Computed values

Al3NbO7 (Pnma, #62)
functional: r2SCAN meta-GGA
remark: without LO-TO splitting
highest phonon wavenumber at q = 0 (without LO–TO splitting): 1069 cm-1

PbGe2Si5 (Pmm2, #25), at 2 GPa
functional: r2SCAN meta-GGA
strong-absorption onset (α = 10 μm⁻¹): 1.937 eV
R at 589 nm: 43.02 %
index of refraction at 193 nm: 0.936
absorption index k at 193 nm: 2.709

LaAu2ZnPb (P4/nmm, #129)
functional: DFT (PBEsol)
N(E) within ~0.2 eV of EF: 0.304 states/eV per atom

HfNb2P (Cmcm, #63)
functional: HLE17
N(E) within ~0.2 eV of EF: 0.503 states/eV per atom

Ag3NO3Se (R3c, #161)
functional: HLE17
theoretical minimum direct band gap: 1.206 eV

Ti3Ir2NiIn2Si (Amm2)
functional: SevenNet-l3i5 (machine-learned potential)
compression modulus: 126 GPa

Hf3Co2Zr2Si5 (Pmm2, #25), on the lattice of Hf3Co2Pt2Si5
functional: r2SCAN meta-GGA
nearest-neighbor distance averaged over all atoms: 2.388 Å
average distance from the Zr site to its 8 nearest neighbors: 2.669 Å

FeCo2Pd (P4/mmm, #123)
functional: WC
N(E) within ~0.2 eV of EF: 0.909 states/eV per atom
average vF: 3.448 10⁵ m/s
spin polarisation of the electronic states near the Fermi level: -63.55 %
largest local magnetic moment (spin contribution): 2.740 μB

ZrS3 (Cmcm), at 4.5 GPa
functional: HSE06+D3
distance from zirconium to the furthest atom in its first coordination sphere: 2.648 Å
ΔV/V: -9.548 %

Nb2CoAl3 (Cmmm)
functional: PBEsol+SOC
N(E) within ~0.2 eV of EF: 0.666 states/eV per atom
largest local magnetic moment (spin contribution): 0.556 μB
largest single-atom μ_orb (magnitude): 0.041 μB

CaLa2CoO6 (R-3, #148)
functional: r2SCAN meta-GGA
lowest zone-center optical phonon frequency (negative if imaginary): 105.2 cm-1

double perovskite LiLa2RuO6, -2% uniaxial strain along [100]
functional: r2SCAN meta-GGA
distance from ruthenium to the furthest atom in its first coordination sphere: 1.959 Å
average lateral strain: 0.772 %

CdGeP2 (Amm2)
functional: r2SCAN meta-GGA
theoretical band gap: 0.00 eV
measured: CdGeP2 (I-42d): band gap = 1.8 eV

Fe6Co2PtNi (P4mm, #99)
functional: MACE-MPA-0 (machine-learned potential)
mean atomic volume: 12.2 A^3/atom

Sc3Co2Ag3 (P-62m, #189)
functional: DFT (PBEsol)
ΔEf: -0.25 eV per atom

Ti6IrCu (I4/mmm)
functional: rVV10
remark: doubtful: it includes the strain energy of another functional's geometry
ΔEf: -0.29 eV per atom

CmS2 (Fm-3m, #225)
functional: PBEsol+U
N(E) within ~0.2 eV of EF: 0.779 states/eV per atom
average vF: 4.005 10⁵ m/s
spin polarisation of the electronic states near the Fermi level: 1.28 %
largest local magnetic moment (spin contribution): 6.774 μB

Sr2ZrSnO6 (Pmm2, #25)
functional: DFT (PBEsol)
remark: doubtful
directionally averaged hole effective mass (harmonic mean): 1.356 m_e

Ti3MoIn2 (Cmmm, #65)
functional: DFT-LDA
remark: doubtful: it includes the strain energy of another functional's geometry
ΔEf: -0.24 eV per atom

K2Na2PoSe (P4/nmm)
functional: DFT (PBEsol)
arithmetic mean of the Voigt and Reuss shear moduli: 9.72 GPa
VRH-averaged elastic modulus E: 24.82 GPa
C11: 33.83 GPa
C12: 5.80 GPa
C13: 14.25 GPa

Cs2PdO2 (Immm)
functional: r2SCAN meta-GGA
S-wave velocity of the polycrystalline material: 1.924 km/s
Debye temperature from elastic constants: 234.3 K

ZrTi2Se6 (C2/m, #12), +1% biaxial strain in the (001) plane
functional: r²SCAN+D3(BJ)
distance from selenium to the furthest atom in its first coordination sphere: 2.674 Å
lattice strain perpendicular to the (001) planes: -1.012 %

Zn3Hg3S4Te2 (P3m1, #156)
functional: MACE-MPA-0 (machine-learned potential)
arithmetic mean of the Voigt and Reuss shear moduli: 9.70 GPa
VRH-averaged elastic modulus E: 26.92 GPa
C11: 46.08 GPa
C12: 32.30 GPa
C13: 33.09 GPa
C33: 82.31 GPa

CuNi2AuIn2 (Cmmm), -3% uniaxial strain along [001]
functional: DFT (PBEsol)
mean atomic volume: 16.8 A^3/atom

Ir5Pd (P4/mmm, #123)
functional: PET-OMat-S (machine-learned potential)
mean atomic volume: 14.6 A^3/atom

Nb3WCo2Si4 (C2, #5)
functional: r2SCAN meta-GGA
ΔEf: -0.58 eV per atom

ilmenite-type calcium stannate, +0.75% shear strain between [0001] and [1-100]
functional: HSE06 hybrid DFT
remark: doubtful
directionally averaged hole effective mass (harmonic mean): 2.144 m_e

Au2B2S2TeSe (C2, #5)
functional: DD-RSH-CAM+SOC
theoretical band gap: 1.04 eV

Pb5ZnSe6 (C2/m, #12), +2% uniaxial strain along [001]
functional: r2SCAN meta-GGA
theoretical minimum direct band gap: 1.002 eV

silicon diselenide (Ibam, #72)
functional: PBEsol+D3(BJ)
median optical excitation energy: 6.104 eV

Sr2Mg2SiGe (Ima2)
functional: TM
N(E) within ~0.4 eV of EF: 0.161 states/eV per atom

CuGaSnSe4 (I-4, #82), +2% biaxial strain in the (001) plane, other dimensions held
functional: HSE06 hybrid DFT
nearest-neighbor distance averaged over all atoms: 2.464 Å
shortest Cu–X distance (X in the first shell): 2.484 Å
distance from copper to the furthest atom in its first coordination sphere: 2.484 Å